First-principles data

| crystal | space group | system | lab value | method | remark | result |
|---|---|---|---|---|---|---|
| Bi1 In2 Sb1 Te6 | #6 | under biaxial strain of -1.5% in the (001) plane | - | rVV10 | - | N(E) within ~0.2 eV of E_F 0.141 states/eV per atom; strain energy 2.812 meV/atom; ⟨σ_∥⟩ (tension positive) -0.890 GPa |
| bismuth oxysulphide | #58 | at a pressure of 12 GPa | - | AM05 | - | volume per atom 15.7 Å3/atom |
| Fe2 Ge2 La1 | #139 | uniaxial strain ∥ [100]: +1.6%, transverse dimensions constant | - | GGA-PBEsol | without LO-TO splitting | highest Γ-point phonon frequency 313 cm^-1 |
| Al4 As4 Ga1 Sb1 | #44 | at a pressure of 6 GPa | - | GGA-PBEsol | - | min. optical phonon freq. at Γ (imag. as negative) 47.28 cm^-1 |
| Cd4 S1 Se4 Zn1 | #44 | shear strain of +3% between the [100] and [010] directions | - | HSE | without LO-TO splitting | highest Γ-point phonon frequency 271 cm^-1 |
| alpha-magnesium dihydride | - | at a pressure of 1.5 GPa | MgH2 (P42/mnm) at ambient pressure: volume 10.27 Å³/atom (diffraction) | PET-OMAD-S (machine-learned potential) | - | volume per atom 9.8 Å3/atom |
| ZnGa2SiP4 | I-42m | - | - | HSE | - | volume per atom 19.7 Å3/atom |
| InSbF6 | C2/m | +0.75% shear strain between [100] and [010] | - | r²SCAN+D3(BJ)-ATM | doubtful: the cell may not be fully relaxed | computed band gap 3.43 eV |
| In1 N2 Sc1 | #59 | -3% uniaxial strain parallel to [001] | - | OFR2 | - | volume per atom 11.8 Å3/atom |
| B3 C1 Mo6 | #38 | under biaxial strain of -0.5% in the (001) plane | - | GGA-PBEsol | without LO-TO splitting | highest Γ-point phonon frequency 586 cm^-1 |
| magnesium carbodiimide | #166 | - | - | HSE | - | computed band gap 5.08 eV |
| Au1 Ni1 | #221 | - | - | DFT-LDA | without LO-TO splitting | highest Γ-point phonon frequency 216 cm^-1 |